Computed values

[DFT-PBEsol] SnMoS4 (C2/m): density of states within about 0.2 eV of the Fermi level = 0.424 states/eV per atom
[DFT-PBE] W3Ta (Pm-3n) (remark: doubtful): density of states within about 0.2 eV of the Fermi level = 0.664 states/eV per atom
[LDA (VWN)] Pd2PtFe3 (P4/mmm): density of states within about 0.2 eV of the Fermi level = 0.695 states/eV per atom, spin polarisation near the Fermi level = -54.11 %, largest spin moment on one atom = 2.909 μB
[DFT (LDA)] InCu (P4/mmm), optimized from a Cmmm geometry: density of states within about 0.2 eV of the Fermi level = 0.364 states/eV per atom
[DFT (LDA)] CuAg2Co (Pmm2), at 12 GPa: density of states within about 0.2 eV of the Fermi level = 0.888 states/eV per atom, spin polarisation near the Fermi level = -67.81 %, largest spin moment on one atom = 1.580 μB
[DFT-PBE] AlPtTa6 (Pm-3) (remark: doubtful): density of states within about 0.2 eV of the Fermi level = 1.227 states/eV per atom
[rev-vdW-DF2] Mn2PbGeO6 (P4mm) (remark: doubtful): density of states within about 0.2 eV of the Fermi level = 0.144 states/eV per atom, spin polarisation near the Fermi level = 73.58 %
[vdW-DF2] Al2Ga (P-3m1) (remark: doubtful: the k-mesh, or the interpolation on it, may be too coarse): density of states within about 0.2 eV of the Fermi level = 0.385 states/eV per atom
[DFT-PBEsol] PdNi (Pm-3m): density of states within about 0.2 eV of the Fermi level = 1.522 states/eV per atom, mean Fermi velocity = 2.777 10⁵ m/s, spin polarisation near the Fermi level = -64.51 %, largest spin moment on one atom = 0.817 μB
[rev-vdW-DF2] Se (selenium) (C2/m) (remark: doubtful): density of states within about 0.2 eV of the Fermi level = 0.162 states/eV per atom, mean Fermi velocity = 5.879 10⁵ m/s
[rev-vdW-DF2] Ga2NiLa (Cmmm), at 9 GPa: density of states within about 0.2 eV of the Fermi level = 0.683 states/eV per atom
[LAK] Mn2Sb (P4/nmm), spins alternating (100) planes: density of states within about 0.2 eV of the Fermi level = 0.575 states/eV per atom, largest spin moment on one atom = 3.416 μB; vs experiment: Mn2Sb (Cu2Sb type, P4/nmm): ordered moment 3.87 μB (for Mn, M(II) site)
[PW91] Ru2PtAgAl4 (R-3m): density of states within about 0.2 eV of the Fermi level = 0.593 states/eV per atom
[DFT-PBEsol] LaFeO3 (lanthanum orthoferrite) (Pm-3m): density of states within about 0.2 eV of the Fermi level = 0.460 states/eV per atom, spin polarisation near the Fermi level = -60.78 %, largest spin moment on one atom = 2.314 μB; vs experiment: LaFeO3 (orthorhombic perovskite, Pnma): ordered moment 4.6 μB (for Fe)
[DFT (LDA)] SbNbAs2I2 (P-6m2): density of states within about 0.2 eV of the Fermi level = 0.658 states/eV per atom
[DFT-PBEsol] TiC (titanium monocarbide) (P6_3/mmc): density of states within about 0.2 eV of the Fermi level = 0.133 states/eV per atom
[LDA+U] Mg3CuO4 (Pm-3m): density of states within about 0.2 eV of the Fermi level = 0.165 states/eV per atom
[DFT-PBEsol] HfCrN2 (P-6m2) (remark: doubtful): density of states within about 0.2 eV of the Fermi level = 0.402 states/eV per atom
[DFT-PBE] NbC (P-6m2): density of states within about 0.2 eV of the Fermi level = 0.801 states/eV per atom, mean Fermi velocity = 3.722 10⁵ m/s
[DFT (LDA)] Si5C3Ge2 (I-4m2), -3% biaxial strain in the (001) plane: density of states within about 0.2 eV of the Fermi level = 0.228 states/eV per atom
[r2SCAN+rVV10] NbTaC2 (Pmm2): density of states within about 0.2 eV of the Fermi level = 0.798 states/eV per atom, mean Fermi velocity = 3.532 10⁵ m/s
[DFT-PBE] Pt (Fm-3m): density of states within about 0.2 eV of the Fermi level = 1.881 states/eV per atom, mean Fermi velocity = 4.051 10⁵ m/s, shear modulus (Hill average) = 55.56 GPa, Young's modulus (Hill average) = 155.2 GPa, elastic constant C12 = 220.4 GPa, elastic constant C44 = 65.23 GPa; vs experiment: shear modulus 61 GPa (fcc), Young's modulus 167 GPa (thin rod), C12 250.7 GPa (fcc, 298 K), C44 76.5 GPa (fcc)
[DFT (LDA)] Fe2PCl (P4mm), +2% [110] uniaxial strain: density of states within about 0.2 eV of the Fermi level = 0.790 states/eV per atom, mean Fermi velocity = 2.247 10⁵ m/s, spin polarisation near the Fermi level = -28.94 %, largest spin moment on one atom = 2.013 μB
[DFT (r2SCAN)] NaSb2 (Fd-3m) (remark: doubtful): density of states within about 0.2 eV of the Fermi level = 0.297 states/eV per atom